Cu2Sc2Ge4O13 (P21/m): theory against experiment

Volume. Experiment gives 12.42 Å³/atom (diffraction). Calculations give 12.53 Å³/atom with r2SCAN meta-GGA and 12.52 Å³/atom with r2SCAN+U.